DFT results

crystal & symmetry & system & experimental value & theory & remark & highest zone-center phonon [cm⁻¹] \\
\hline
C15 TiCo2 & Fd-3m & +1.8% shear strain between [001] and [110] & - & MEAM (force field) & without LO-TO splitting & 396 \\
alpha-quartz GeO2 & P3121 & +1.6% uniaxial strain along [1-100], other dimensions held & unstrained GeO2 (P3121): highest zone-centre phonon 960 cm⁻¹ (Raman) & DFT (PBEsol) & without LO-TO splitting & 905 \\